At the DFT (PBEsol) level, the (0001) facet of BaSn$_3$ intermetallic [P6$_3$/mmc, no. 194] (5.4 Å slab) shows a work function of 3.0 eV. According to DFT (PBE), the (100) facet of ordered Ga$_{0.8}$Al$_{0.2}$P [Imm2, no. 44] (7.8 Å slab) has an electron affinity of 4.1 eV. According to DFT (r2SCAN), WMo [Cmmm] has a density of states within about 0.2 eV of the Fermi level of 0.477 states/eV per atom. At the DFT (PBE) level, the (110) surface of HfZrC2 [P4/mmm] (11.6 Å film) shows a work function of 4.2 eV. At the PBE+D3(BJ) level, P substituting for S (3-fold site) in a sheet of Bi2S3 (4.76% P) shows a net spin moment of the cell of 1 μB and a largest spin moment on one atom of 0.129 μB. According to r²SCAN+rVV10, the (010) facet of Ga$_2$Al$_2$P$_3$As [Cm, no. 8] (7.9 Å slab) (remark: doubtful: it includes the strain energy of another functional's geometry) has a surface energy of 1.0 J/m². According to r²SCAN+rVV10, W has a density of states within about 0.4 eV of the Fermi level of 0.408 states/eV per atom. At the DFT (PBEsol) level, the (100) facet of CrB-type NiB (5.8 Å slab) shows a work function of 5.2 eV. According to DFT (PBE), the (11$\bar{2}$0) facet of TlBi$_2$ intermetallic [P6/mmm, no. 191] (8.6 Å slab) (remark: doubtful) has a density of states within about 0.2 eV of the Fermi level of 0.493 states/eV per atom. According to DFT (PBE), the (100) facet of MgW intermetallic [Cmmm, no. 65] (10.1 Å slab) has a work function of 3.6 eV. According to PBE+D3, Bi substituting for Te in Sn2S2SeTe [P3m1] (under -0.75% of biaxial strain in the (0001) plane (on the ordered crystal's own axes), 1 in 4) has a substitution energy of -0.3 eV. At the DFT (r2SCAN) level, Mg$_4$Sn$_2$SiGeN$_8$ [P1, no. 1] shows a volume of 13 Å³ per atom. At the AM05 level, TaTiZnSi [Fmmm] shows a density of states within about 0.4 eV of the Fermi level of 0.548 states/eV per atom. According to rev-vdW-DF2, a F substitutional on S (3-fold site) in lead zinc sulfide PbZnS$_2$ [R3m, no. 160] (1 of 14 replaced) has a substitution energy of -1.0 eV. According to DFT (PBE), a Br substitutional on Se (6-fold site) in a sheet of Sb$_4$SSe$_2$Te$_3$ (1 of 4 replaced) (remark: doubtful) has a net spin moment of the cell of 0.310 μB and a largest spin moment on one atom of 0.018 μB. According to DFT (PBE), the (010) facet of ordered Mg$_{0.5}$Zn$_{0.5}$O [C2/m, no. 12] (4.5 Å slab) (remark: doubtful: it includes the strain energy of another functional's geometry) has a surface energy of 1.9 J/m². At the DFT (PBE) level, an Al substitutional on Si in GeSi$_2$O$_6$ [C2, no. 5] (1 of 8 replaced) shows a net spin moment of the cell of 1.001 μB and a largest spin moment on one atom of 0.165 μB. According to DFT (PBEsol), a neutral Nb vacancy in YNbO4 [P21] (24-atom cell, from the pure elements) has a formation energy of 14.2 eV. According to PBE0@PBE, the (11$\bar{2}$0) facet of ordered Ga$_{0.5}$Al$_{1.5}$O$_3$ [R$\bar{3}$, no. 148] (7.3 Å slab) has a calculated smallest direct gap of 5.567 eV. Measurements on Ga0.5Al1.5O3 (alloy, R-3c) find a band gap of 7.88 eV (film, XPS energy-loss onset). According to LAK, a Hf substitutional on Sc in scandium iridium silicide Sc$_4$Ir$_7$Si$_6$ [Im$\bar{3}$m, no. 229] (1 of 8 replaced) (remark: doubtful: it includes the strain energy of another functional's geometry) has a substitution energy of 0.0 eV. At the AM05 level, a two-dimensional crystal of cadmium titanium bromide CdTiBr$_6$ shows an ionization potential of 6.9 eV. At the DFT (PBEsol) level, Ga$_2$NP [P3m1, no. 156] shows a density of states within about 0.4 eV of the Fermi level of 0.074 states/eV per atom. According to DFT (PBEsol), neutral Co on the Ni site in cobalt nickel silicide CoNiSi$_4$ [R$\bar{3}$m, no. 166] (48-atom supercell, referenced to the pure elements) (remark: doubtful: it includes the strain energy of another functional's geometry) has a formation energy of -0.4 eV. According to HSEsol, the (11$\bar{2}$0) facet of indium aluminum arsenide In$_2$AlAs$_3$ [P3m1, no. 156] (8.5 Å slab) has a calculated band gap of 1.7 eV.